First-principles data

Task: estimate the PBEsol+D3(BJ) result for In2GaP2As [P3m1].
Answer: atomic volume 24 A^3/atom

Q: What does LDA give for Pb2HfZrO6 [P4/mmm] (at 16 GPa) (remark: without LO-TO splitting)?
A: The top zone-centre optical mode is 891 cm-1.

Q: What does PBE give for Al2Ta3C5 [C2/m]?
A: The atomic volume is 11 A^3/atom.

Q: What does MACE-MPA-0 (machine-learned potential) give for WO2 [Cmcm] (remark: doubtful)?
A: The atomic volume is 11 A^3/atom.
As measured, WO2 (P21/c) has a volume of 11.09 Å³/atom (diffraction).

Task: estimate the PBEsol result for Cu2Sc2S3Se [C2].
Answer: atomic volume 21 A^3/atom

Task: estimate the PBEsol result for ThCr2Si2-type Co2ScSi2.
Answer: mean density of states in a window of roughly ±0.2 eV centred on EF 0.528 states/eV per atom

Task: estimate the mBJ result for BaPbHf2O6 [I4mm].
Answer: CBM effective mass 0.51 m_e

Task: estimate the r²SCAN result for cubic AlSb (+1% [111] uniaxial strain, lateral dimensions fixed).
Answer: theoretical Eg^dir 1.964 eV
When AlSb (F-43m) is measured, the smallest direct gap is 2.22 eV (single crystal, 300 K, p-type, electroreflectance).

Q: What does vdW-DF-cx give for SnO2 [I4/m]?
A: The atomic volume is 16 A^3/atom.
Experimentally, SnO2 (P42/mnm) has a volume of 11.97 Å³/atom (diffraction).

Task: estimate the GFN1-xTB (tight binding) result for SnGe [Imm2] (+0.5% (001) biaxial strain).
Answer: atomic volume 28 A^3/atom

Task: estimate the PBE result for YAl2N3 [P-3m1].
Answer: G_VRH 115.4 GPa, E_Hill 290.4 GPa, C11 372.7 GPa, C12 131.9 GPa and C13 79.99 GPa

Task: estimate the PBE0 result for Sc2InYN4 [Cmmm].
Answer: theoretical Eg^dir 2.552 eV

Q: What does r2SCAN+rVV10 give for PbZrO2Br2 [P4mm] (remark: doubtful)?
A: The orientationally averaged effective hole mass (harmonic average) is 1.003 m_e.

Q: What does PBEsol give for GaAlO3 [Cm] (+0.75% (001) biaxial strain)?
A: The theoretical energy band gap is 3.1 eV.
When GaAlO3 (alloy, R-3c) is measured, the band gap is 6.45 eV (film, XPS energy-loss onset).

Task: estimate the r²SCAN result for RhCo2Ag [P3m1].
Answer: mean density of states in a window of roughly ±0.2 eV centred on EF 0.713 states/eV per atom, mean Fermi speed 4.005 10⁵ m/s, spin polarization near the Fermi level -50.94 % and largest atomic spin magnetic moment 2.046 Bohr magnetons

Q: What does SevenNet-0 (machine-learned potential) give for LiLaSn2O6 [I-42m] (remark: without LO-TO splitting)?
A: The top zone-centre optical mode is 747 cm-1.

Q: What does RPBE give for zinc-blende ZnSe [F-43m] (+2% uniaxial strain parallel to [111])?
A: The theoretical Eg^dir is 1.083 eV.
Measurements on unstrained ZnSe (F-43m) find a band gap of 2.58 eV (298 K).

Task: estimate the rev-vdW-DF2 result for 1T-TiSe2 [P-3m1].
Answer: lowest zone-centre optic mode frequency (negative when imaginary) 138.2 cm-1

Task: estimate the MACE-MPA-0+D3(BJ) (machine-learned potential) result for RuNiSi2 [P21] (+1.6% uniaxial strain along [001], other dimensions held).
Answer: strain energy Es 3.088 meV/atom and uniaxial stress (tension positive) 5.088 GPa

Task: estimate the GFN1-xTB (tight binding) result for ZrWSe5 [I4mm] (at 6 gigapascals).
Answer: atomic volume 25 A^3/atom

Task: estimate the PBE result for Cs2SnBr3I3 [Fmm2] (+2.25% (001) biaxial strain).
Answer: atomic volume 45 A^3/atom

Q: What does HSE06@PBE give for 2H-SiC [P63mc] (-1.5% (10-10) biaxial strain)?
A: The theoretical Eg^dir is 5.002 eV.
Measurements on unstrained SiC (3C, F-43m) find a smallest direct gap of 5.8 eV (X5v-X1c critical point transition, assigned with band calculation, reflectivity).

Q: What does r²SCAN give for Sc5InAlN7 [Cm] (-1.6% (001) biaxial strain)?
A: The atomic volume is 11 A^3/atom.

Q: What does r²SCAN give for tetragonal NbRu?
A: The atomic volume is 16 A^3/atom.
In the lab, NbRu (P4/mmm) shows a volume of 15.88 Å³/atom (diffraction).